Calculated properties

We ran PBE+U on B3CoO7Sr in Cmme and found that its maximum local spin moment is 3.080 μB.
When Co3O4Sr in P1 is calculated with PBE+U, the maximum local spin moment is 2.620 μB.
When CrF5Tl2 in Cmcm is calculated with PBE+U, the maximum local spin moment is 2.900 μB.
We ran DFT-HSE06 on Mg4N4V in P-43m ((110) in-plane biaxial strain of +2.4%) and found that its maximum local spin moment is 1.041 μB.
When NaCrSe2 in R-3m is calculated with DFT-HSE06, the maximum local spin moment is 3.145 μB. Measurements on it find an ordered moment of 2.36 μB (for Cr, powder neutron diffraction).
When Li8O6V in R-3 is calculated with DFT-PBE, the maximum local spin moment is 1.063 μB.
We ran DFT-HSE06 on Nb2O8TaV in Cmm2 and found that its maximum local spin moment is 2.466 μB.
When LiCoOsO4 in P4122 is calculated with DFT-r2SCAN, the maximum local spin moment is 2.580 μB.
We ran DFT-PBEsol on B4Fe3LaO12 in R32 ((0001) in-plane biaxial strain of +0.75%) (remark: not the ground state) and found that its maximum local spin moment is 4.057 μB, its energy difference ΔE with respect to the unstrained lattice is 1.123 meV per atom and its average in-plane stress (tensile positive) is 2.616 GPa.
We ran DFT-PBE on C4Cr3Mo3 in Amm2 and found that its maximum local spin moment is 0.810 μB.
We ran PBE+U on Al4EuRh in Pmma and found that its maximum local spin moment is 6.710 μB.
We ran PW91 on an isolated sheet of iron trichloride (remark: not the ground state) and found that its maximum local spin moment is 3.896 μB.
When Fe2O10P3 in P2_1/m is calculated with PBE+U, the maximum local spin moment is 4.110 μB.
We ran DFT-PBE on Hf9WCr3P in P63/mmc and found that its maximum local spin moment is 0.000 μB.
When beta-manganese(II) pyrovanadate is calculated with SCAN, the maximum local spin moment is 4.346 μB. In the lab, Mn2V2O7 (alpha, triclinic, P-1) shows an ordered moment of 5.19 μB (single crystal, for Mn, 4 K, single-crystal neutron diffraction refinement).
We ran DFT-r2SCAN on A-site-ordered BaMn2O6Y in C2/m and found that its maximum local spin moment is 3.420 μB.
When LiO4SeV in Pnma is calculated with PBE+U, the maximum local spin moment is 1.910 μB.
We ran DFT-PBE on B2BaCuO5 in C2 ((001) in-plane biaxial strain of +4.5%) and found that its maximum local spin moment is 0.593 μB, its energy difference ΔE with respect to the unstrained lattice is 18.89 meV per atom and its average in-plane stress (tensile positive) is 5.160 GPa.
We ran DFT-HSE06 on copper(I) chromite in C2/m ((001) in-plane biaxial strain of +1%) and found that its maximum local spin moment is 2.882 μB. When unstrained CuCrO2 (R-3m) is measured, the ordered moment is 2.8 μB (single crystal, for Cr, 5 K, neutron diffraction).
We ran PBE+U on K3NaMnO4 in C2/c and found that its maximum local spin moment is 3.790 μB.
When Li2Ni2TiO5 in C2 is calculated with PBE+U, the maximum local spin moment is 1.760 μB.
We ran PBE+U on Li4Co3Sn5O16 in Cm and found that its maximum local spin moment is 3.070 μB.
When HgMnSSe in Cm is calculated with DFT-PBEsol, the maximum local spin moment is 4.064 μB.
We ran PBE+U on Ba5MoO15V4 in Cmmm and found that its maximum local spin moment is 1.490 μB.
When Fe16Nb6Si7 in Fm-3m is calculated with DFT-PBE, the maximum local spin moment is 0.000 μB.
We ran PBE+U on Cs2CuF12V3 in C2/m and found that its maximum local spin moment is 2.040 μB.
When MgNi2Ge2O8 in P-3c1 is calculated with PBE+U, the maximum local spin moment is 2.100 μB.
We ran DFT-PBE on La4NiOS6 in P6_3mc and found that its maximum local spin moment is 1.246 μB.
When O9RbTaV3 in Pmn2_1 is calculated with PBE+U, the maximum local spin moment is 1.080 μB.
When LiNiO2 in C2/m is calculated with DFT-r2SCAN, the maximum local spin moment is 0.826 μB.
We ran DFT-PBE on Ni2Cu2N in P4/mmm (+1.6% uniaxial strain along [110]) and found that its maximum local spin moment is 0.265 μB.
We ran DFT-PBE on Co4Sn7Ti4 in I4/mmm and found that its maximum local spin moment is 0.000 μB.